{"formula": "wurtzite CuCl", "sg": "#186", "case": "-1% biaxial strain in the (0001) plane", "xc": "SevenNet-l3i5 (machine-learned potential)", "remark": "without LO-TO splitting", "top optical phonon [cm-1]": 238, "experimental value": "unstrained CuCl (F-43m): highest zone-centre phonon 166 cm⁻¹ (4.2 K, inelastic neutron scattering)"}
{"formula": "Ga2BP3", "sg": "#44", "case": "+3% biaxial strain in the (001) plane", "xc": "r2SCAN+D4", "remark": "without LO-TO splitting", "top optical phonon [cm-1]": 668}
{"formula": "Ba2PbSnO6", "sg": "#225", "case": "at 6 GPa", "xc": "PBEsol", "remark": "without LO-TO splitting", "top optical phonon [cm-1]": 754}
{"formula": "α-LiH2N", "case": "-4.5% biaxial strain in the (110) plane", "xc": "r2SCAN+D4", "remark": "without LO-TO splitting", "top optical phonon [cm-1]": 3533, "experimental value": "unstrained LiH2N (I-4): highest zone-centre phonon 3310 cm⁻¹ (powder, FT-IR transmission)"}
{"formula": "Mg2CdZnO4", "sg": "P4/mmm", "case": "-3% biaxial strain in the (001) plane", "xc": "PBEsol", "remark": "without LO-TO splitting", "top optical phonon [cm-1]": 632}
{"formula": "4H-SiC", "sg": "P63mc", "case": "+1.6% uniaxial strain along [1-100]", "xc": "MACE-MPA-0 (machine-learned potential)", "remark": "without LO-TO splitting", "top optical phonon [cm-1]": 873, "experimental value": "unstrained SiC (3-layer polytype, F-43m): highest zone-centre phonon 795 cm⁻¹ (Raman)"}
{"formula": "LuScAl2O6", "sg": "Fm-3m", "xc": "PBE", "remark": "without LO-TO splitting", "top optical phonon [cm-1]": 898}
{"formula": "GaAl3As4", "sg": "P-4m2", "xc": "GFN1-xTB (tight binding)", "remark": "without LO-TO splitting", "top optical phonon [cm-1]": 364}